Simulation summary

Q: What does DFT (LDA) give for trigonal MnI₂ (space group #164) (at a pressure of 8 GPa) (remark: not the ground state)?
A: The volume per atom is 25.8 Å³/atom.

As measured, unstrained Ni (Fm-3m) has a volume of 10.94 Å³/atom (diffraction).
Task: estimate the AM05 result for fcc Ni ((111) in-plane biaxial strain of +2.4%).
Answer: volume per atom 10.7 Å³/atom